Calculated properties

formula & space group & experimental value & method & remark & volume [Å³/atom] \\
\hline
cubic ordered SrSe0.25S0.75 & Pm-3m, cubic & - & DFT-LDA & - & 26.6 \\
InGa4P5 & I-4 & - & PET-OMat-S+D3(BJ) (machine-learned potential) & - & 21.1 \\
monoclinic Se & C2, monoclinic & Se (P21/c): volume = 30.13 Å³/atom (diffraction) & r2SCAN+rVV10 & - & 26.8 \\
orthorhombic ZrNbZn2 & Amm2, orthorhombic & - & GGA-PBE & - & 17.7 \\
orthorhombic ordered Hf0.5Ti0.5Ge & Amm2, orthorhombic & - & GGA-PBEsol & - & 17.0 \\
WHf2ReSe8 & Pmm2 & - & PBE+D3(BJ) & - & 21.4 \\
orthorhombic Li2CuAgGa4S8 & Amm2, orthorhombic & - & GGA-PBEsol & - & 19.8 \\
trigonal CoCuSn2 & P-3m1, trigonal & - & PET-OMat-S (machine-learned potential) & - & 18.1 \\
cubic CsRbPdCl6 & F-43m, cubic & - & MACE-MPA-0 (machine-learned potential) & - & 31.9 \\
CuInHfO4 & Imma & - & r²SCAN & doubtful: a reported test of magnetic order or of stability may not show what is said of it & 12.1 \\
monoclinic ordered Ta1.5Nb1.5CN2 & C2, monoclinic & - & PET-OMat-S (machine-learned potential) & - & 11.8 \\
monoclinic TiNb2TaO8 & Pm, monoclinic & - & r²SCAN & - & 11.5 \\